Calculated properties

Compound  Case  Functional  Calculated E_g [eV]  lab value
4H-CSi  +1.6% biaxial strain in the (11-20) plane  PBEsol  1.91  unstrained CSi (4H, P63mc): band gap = 3.2 eV (scanning tunnelling spectroscopy)